First-principles data

BaHgO2 (I4/mcm) | HSE06 | calculated direct gap Eg^dir 3.27 eV
YBiHfO5 (P21), no spin | r2SCAN+rVV10 | calculated direct gap Eg^dir 3.66 eV
AuYSe2 (P3m1, #156) | HSE06 | calculated direct gap Eg^dir 1.19 eV | calculated band gap including spin-orbit coupling 1.14 eV
VHoO4 (P4/nbm, #125) | HSE06 (remark: 4f levels left out) | calculated direct gap Eg^dir 3.72 eV [measured: VHoO4 (I41/amd): band gap 3.79 eV (optical absorption)]
ScFeSe3 (C2/m, #12) | r2SCAN+rVV10 | calculated direct gap Eg^dir 1.06 eV
Na2CuNiF6 (P21/c) | HSE06 | calculated direct gap Eg^dir 4.57 eV
Bi4O5S (P1, #1) | r2SCAN+rVV10 | calculated direct gap Eg^dir 1.50 eV
Ruddlesden-Popper HfSr2O4 | PBE0 | calculated direct gap Eg^dir 6.20 eV | mass density 6.51 g cm⁻³ | energy relative to competing phases 25 meV/atom
InCoF7 (Imm2, #44) | r2SCAN+U+rVV10 | calculated direct gap Eg^dir 2.33 eV
BiOsO4 (Cmcm) | HSE06 | calculated direct gap Eg^dir 1.97 eV | mass density 9.78 g cm⁻³ | energy relative to competing phases 14 meV/atom
CaCl2F8 (C2/c, #15) | HSE06 | calculated direct gap Eg^dir 5.76 eV
Mg2VO3 (Cm) | r2SCAN+U | calculated direct gap Eg^dir 2.29 eV
Mo2Be4CN4 (R3m, #160) | HSE06 | calculated direct gap Eg^dir 1.75 eV
GaAl3O6 (P-1) | r2SCAN | calculated direct gap Eg^dir 4.83 eV [measured: GaAl3O6 (alloy, R-3c): band gap 7.88 eV (film, XPS energy-loss onset)]
KSbO2 (C2/c, #15) | HSE06 | calculated direct gap Eg^dir 2.83 eV
S (C2/c, #15) | HSE06 | calculated direct gap Eg^dir 2.82 eV
IrLi2TeSe5 (P21/m, #11) | r2SCAN | calculated direct gap Eg^dir 1.10 eV
Mg3BaO4 (Cm, #8) | r2SCAN | calculated direct gap Eg^dir 3.21 eV
SrRu2S5 (Pca21) | r2SCAN | calculated direct gap Eg^dir 0.83 eV
GeTaO4 (Imma) | r2SCAN | calculated direct gap Eg^dir 3.62 eV
Mo2ZnO7 (C2/c, #15) | HSE06 | calculated direct gap Eg^dir 3.88 eV
Ru2NaRb2CsO8 (P-3m1, #164) | HSE06 | calculated direct gap Eg^dir 2.62 eV
Mn2Ba2O5 (C2, #5) | HSE06 | calculated direct gap Eg^dir 2.68 eV | calculated band gap including spin-orbit coupling 2.65 eV
ScLa2N3 (P21/m, #11) | r2SCAN | calculated direct gap Eg^dir 0.89 eV